- Sc3MoO6 (space group R-3): r²SCAN+U+rVV10 cell volume per atom 12.0 Å^3/atom
- Hf3SnO8 (space group P-1): HSEsol cell volume per atom 11.4 Å^3/atom
- TaCu2 (space group P6_3/mmc): r²SCAN cell volume per atom 13.5 Å^3/atom
- Ti3Zn2Ga (space group Cmmm): r²SCAN cell volume per atom 15.5 Å^3/atom
- Rb3OCl (space group Pnma): r²SCAN+rVV10 cell volume per atom 30.3 Å^3/atom
- Ta3S2 (space group I4/mmm): r²SCAN+D4 cell volume per atom 17.6 Å^3/atom [experiment: Ta3S2 (Aem2): volume = 18.05 Å³/atom (diffraction)]
- Sr24Sn3CO32 (space group Pm-3m): r²SCANh cell volume per atom 16.9 Å^3/atom
- BeHf6N4 (space group C2/m): r²SCAN cell volume per atom 13.3 Å^3/atom
- Zr5NiSb3 (space group P6_3/mcm): r²SCAN cell volume per atom 20.7 Å^3/atom
- germanium(II) sulfide (space group R3m): r²SCAN+rVV10 cell volume per atom 20.5 Å^3/atom [experiment: GeS (Pnma): volume = 20.48 Å³/atom (diffraction)]
- InAl2N3 (space group Cmc2_1): r²SCAN cell volume per atom 11.9 Å^3/atom
- Ba23Sr8LaO32 (space group P4/mmm): r²SCAN0 cell volume per atom 19.9 Å^3/atom
- SnBrF (space group P4/nmm): rev-vdW-DF2 cell volume per atom 21.6 Å^3/atom
- BiSbTe2S (space group R3m): r²SCAN+rVV10 cell volume per atom 30.9 Å^3/atom
- spinel magnesium chromite: r²SCAN+U cell volume per atom 10.4 Å^3/atom [experiment: volume = 10.33 Å³/atom (diffraction)]
- Pr2Ni2Ag (space group Cmmm): r²SCAN cell volume per atom 21.4 Å^3/atom
- WOs3 (space group P63/mmc): r²SCAN+rVV10 cell volume per atom 14.3 Å^3/atom
- Zr4Zn3 (space group P6/mmm): r²SCAN cell volume per atom 18.8 Å^3/atom
- Sr8Sb5Cl (space group I-4): r²SCAN+rVV10 cell volume per atom 34.7 Å^3/atom
- Na5Ag3S4 (space group Pccm): r²SCAN cell volume per atom 22.4 Å^3/atom
- ZnIn4P4S (space group R3m): r²SCAN cell volume per atom 24.7 Å^3/atom
- YIn2Te4 (space group R-3m): rev-vdW-DF2 cell volume per atom 36.1 Å^3/atom
- ZnGaPbSb3 (space group Imm2): r²SCAN+rVV10 cell volume per atom 31.2 Å^3/atom
- Zn2Ta2VO8 (space group C2/c): r²SCAN+rVV10 cell volume per atom 11.2 Å^3/atom